Computed values

Within DFT-LDA, ordered GaSe0.5S0.5 (#187) (at 1 GPa) is found to have a computed energy band gap of 1.0 eV.

Cd2MnO4 (#69) was studied in DFT (PBE) (remark: doubtful: it includes the strain energy of another functional's geometry), where its ΔHf equals -1.1 eV atom⁻¹.

Within PET-OMAD-S (machine-learned potential), Mg2GeSiN4 (#7) is found to have a volume per atom of 11 Å³/atom.

HAlO2 (#36) ((010) plane strained biaxially by +0.8%) was studied in PBE+D3(BJ), where its lowest ω_opt(Γ) (< 0 if imaginary) equals 228.2 cm-1, its orientationally averaged electronic relative permittivity εr,∞ equals 2.912 and its directionally averaged long-wavelength refractive index equals 1.706. Experimentally, unstrained HAlO2 (Cmc21) has a refractive index of 1.661 (at 589 nm, greatest principal value, optical mineralogy).